Calculated properties

L10 AuCu [P4/mmm]
functional: r²SCAN
atomic volume: 15 Å^3/atom
experimental value: volume 14.39 Å³/atom (diffraction)

Si7C [Pmm2], -2.4% [100] uniaxial strain
functional: MEAM (force field)
atomic volume: 17 Å^3/atom

WCaO4 [I41/a]
functional: mBEEF
atomic volume: 14 Å^3/atom
experimental value: volume 13.03 Å³/atom (diffraction)

MgSO4 [I-4]
functional: HISS
atomic volume: 18 Å^3/atom
experimental value: MgSO4 (Pnma): volume 11.35 Å³/atom (293 K, diffraction)

NiCoRu2Y8 [P422]
functional: r²SCAN
atomic volume: 24 Å^3/atom

InYOSe2 [P4/nmm]
functional: r2SCAN+D3(BJ)-ATM
atomic volume: 21 Å^3/atom

Ru2TiWC4 [Pmm2]
functional: SevenNet-0 (machine-learned potential)
atomic volume: 10 Å^3/atom

Al2BeSe4 [I-4]
functional: PET-OMat-S (machine-learned potential)
atomic volume: 23 Å^3/atom

Cd3SnSe4 [I-42m], +1% uniaxial strain along [100]
functional: mBEEF
atomic volume: 32 Å^3/atom

Zn3CdMg2Se6 [P3m1]
functional: r²SCAN
atomic volume: 25 Å^3/atom

Al5AsSb4 [Imm2]
functional: vdW-DF2
atomic volume: 31 Å^3/atom

CsCl-type CdY
functional: vdW-DF2
atomic volume: 27 Å^3/atom
experimental value: volume 25.72 Å³/atom (diffraction)